Task: estimate the MACE-MPA-0 (machine-learned potential) result for CaPd₄P₂ in No. 136.
Answer: bulk modulus 117 GPa

Q: What does vdW-DF2 give for Ga substituting for As (site 1 of 3) in CuGe3As4 in Pmn21 (1 in 16) (remark: doubtful: it includes the strain energy of another functional's geometry)?
A: The substitution energy is -0.7 eV.

Q: What does BEEF-vdW give for rock-salt ZrN in No. 225?
A: The density of states within about 0.4 eV of the Fermi level is 0.330 states/eV per atom.

Q: What does GGA-PBEsol give for the (110) surface of rutile TiO2 in P42/mnm (6.5 Å film)?
A: The ionization energy is 7.5 eV.
In experiments on it, the ionisation energy is 7.67 eV (single crystal, (110) face, UPS work function plus XPS valence-band edge).

Task: estimate the r²SCAN+rVV10 result for Sn substituting for Fe in FeAl6 in Cmcm (1 in 4).
Answer: substitution energy 3.8 eV

Q: What does HSE give for a neutral Ge-on-Si antisite (site 1 of 3) in Sn7Ge6Si3 in Pm (32-atom cell, from the pure elements) (remark: doubtful: it includes the strain energy of another functional's geometry)?
A: The defect formation energy is -0.1 eV.

Task: estimate the HSE result for the (0 1 0) surface of MgHgZnS₃ in No. 44 (d_slab = 8.0 Å).
Answer: surface energy 0.4 J/m2

Task: estimate the GFN1-xTB (tight binding) result for an antimony atom occupying a silicon lattice site (Sb_Si) (site 5 of 10) in Si₅C in No. 8 (Sb doping level: 10%).
Answer: density of states within about 0.4 eV of the Fermi level 0.266 states/eV per atom

Q: What does Stillinger-Weber (force field) give for Cd₃Zn₃Te₄Se₂ in No. 8?
A: The bulk modulus is 56 GPa.

Q: What does rVV10 give for FeCoTe₄ in No. 10?
A: The volume is 24 Å³/atom.

Q: What does N12 give for a hafnium atom occupying a niobium lattice site (Hf_Nb) (14-fold site) in Nb₃N in No. 62 (substituted fraction x = 1/24) (remark: doubtful: it includes the strain energy of another functional's geometry)?
A: The substitution energy is -0.4 eV.

Q: What does GGA-PBEsol give for the (1 0 0) surface of LaAu₆ in No. 15 (d_slab = 7.7 Å)?
A: The work function is 4.7 eV.